crystal, space group, case, functional, remark, result, lab value
hexagonal CaLa2Ag6, "P6/mmm, #191", "(10-10) surface, film thickness 14.3 Å", GGA-PBEsol, -, density of states within about 0.2 eV of the Fermi level 0.753 states/eV per atom, -
tetragonal RaZnPF, "P4/nmm, #129", -, HSE06, -, computed smallest direct gap 1.110 eV, -
triclinic Sc2Bi3SbTe9, "P1, #1", "neutral missing Te atom (site 4 of 9), vs. pure elements, 30 atoms/cell", LDA, doubtful: it includes the strain energy of another functional's geometry, formation energy 1.67 eV, -
cubic Ba2MgSO6, "Fm-3m, #225", "(110) surface, film thickness 8.2 Å", r²SCAN, -, surface energy 1.09 J/m2, -
Y2BiSbO6, R3, -, WC, doubtful: it includes the strain energy of another functional's geometry, formation energy -2.42 eV/atom, -
hexagonal Sc3Ru3Ge2Si, "P-62m, #189", "(10-10) surface, film thickness 6.0 Å", WC, -, computed band gap 0.00 eV, -
hexagonal NiCl2 (nickelous chloride), "P6_3mc, #186", -, rVV10, -, hole mass (harmonic mean over directions) 1.249 m_e; largest spin moment on one atom 1.488 μB, NiCl2 (R-3m): ordered moment 2.11 μB (for Ni)
trigonal YCu2As2, "P-3m1, #164", "(11-20) surface, film thickness 4.0 Å", PET-OMat-S (machine-learned potential), -, surface energy 0.74 J/m2, -
hexagonal Ti3Co2Al3, "P-62m, #189", "(10-10) surface, film thickness 17.4 Å", vdW-DF-cx, -, density of states within about 0.2 eV of the Fermi level 0.727 states/eV per atom, -
monoclinic Y2GeO5 (yttrium oxyorthogermanate), "C2/c, #15", "C incorporated on the O sublattice (site 5 of 5), 1 out of 20", BEEF-vdW, -, net spin moment of the cell 2 μB; largest spin moment on one atom 0.783 μB, -
orthorhombic SnGe2, "Imma, #74", "(110) surface, hydrogen-terminated film, 9.9 Å thick", HSE06, -, ionization energy 4.93 eV, -
chalcopyrite copper aluminium disulphide, "I-42d, #122", "P incorporated on the Al sublattice, 1 out of 8", r²SCAN, -, substitution energy 4.50 eV, -
rhombohedral MgZn4S4Te, "R3m, #160", "(11-20) surface, film thickness 5.9 Å", GGA-PBEsol, -, surface energy 0.43 J/m2, -
tetragonal CaHf4Zn5, "P4/mmm, #123", -, GGA-PBEsol, -, volume 18.2 Å³/atom, -
monoclinic As2Se3 (diarsenic triselenide), "C2/m, #12", "Ru incorporated on the As sublattice (6-fold site), 1 out of 12", HSEsol, doubtful, computed widest gap near the Fermi level 0.654 eV; computed gap between filled and empty levels 0.654 eV; net spin moment of the cell 1 μB; largest spin moment on one atom 0.596 μB, undoped As2Se3 (amorphous): optical gap 1.77 eV
SrCaPb, Pnma, "Sn substituting for Pb, 1 in 8", r2SCAN+rVV10, doubtful: it includes the strain energy of another functional's geometry, substitution energy -0.17 eV, -